Task: estimate the HSE06 result for Cs2AgF6 (I4/mmm, #139).
Answer: computed smallest direct gap 2.16 eV

Task: estimate the r2SCAN+D4 result for yttrium monobromide (C2/m, #12).
Answer: largest site-resolved magnetic moment 0.13 μB, net magnetization 0.06 T, absolute DOS spin polarization at EF 40 % and FM stabilisation energy against the most favourable competing order 5 meV per magnetic atom

Task: estimate the PBE result for Cr3FeB2 (Fdd2, #43) (non-spin-polarized).
Answer: elastic shear modulus 199 GPa and Young's modulus E 489 GPa

Task: estimate the HSE06 result for ZnBe2N2 (R3m, #160).
Answer: computed Eg 3.36 eV

Task: estimate the r2SCAN+U result for CoSi2O5 (Cccm, #66).
Answer: density 1.97 g cm⁻³ and formation energy with respect to competing phases 68 meV per atom

Task: estimate the r²SCAN result for Zr2FeH5 (I4/m).
Answer: volume 8.7 Å³ per atom

Q: What does r²SCAN give for Th2ZrPt3Sn3 (Cm, #8)?
A: The total magnetic moment per atom is 0.00 Bohr magnetons per atom.

Task: estimate the PBE result for Na2OsC2 (P-3m1, #164).
Answer: density 4.48 g cm⁻³, formation energy with respect to competing phases 651 meV per atom, cohesive energy (E_coh) 4.61 eV per atom and total density of states (TDOS) at EF 0.66 per eV per atom

Q: What does r2SCAN+rVV10 give for thallium monosulfide (R-3m, #166)?
A: The volume is 24.7 Å³ per atom.
When TlS (I4/mcm) is measured, the volume is 25.76 Å³/atom (diffraction).

Q: What does r²SCAN give for corundum-type Mg4Nb2O9?
A: The volume is 10.8 Å³ per atom.
When it is measured, the volume is 10.79 Å³/atom (diffraction).

Q: What does r2SCAN+rVV10 give for BaRuSi (P4/nmm, #129)?
A: The ΔEf is -0.61 eV per atom.

Q: What does r2SCAN+U give for MnCl2 (Pbcn)?
A: The density is 3.13 g cm⁻³ and the formation energy with respect to competing phases is 17 meV per atom.
Experimentally, MnCl2 (scacchite, R-3m) has a density of 2.977 g/cm³ (given as specific gravity).

Task: estimate the HSE06 result for KMgBe3F9 (R3, #146).
Answer: computed Eg 9.70 eV

Task: estimate the DD-RSH-CAM with spin-orbit coupling result for Rb2NaInBr6 (Fm-3m, #225).
Answer: computed DD-RSH-CAM minimum direct gap minus fundamental gap 0.00 eV

Q: What does r²SCAN give for rubidium carbonate (P2_1/c, #14)?
A: The total magnetic moment per atom is 0.00 Bohr magnetons per atom.

Q: What does r2SCAN+D3 give for RbSbAsF7 (P-1)?
A: The density is 4.02 g cm⁻³ and the formation energy with respect to competing phases is 24 meV per atom.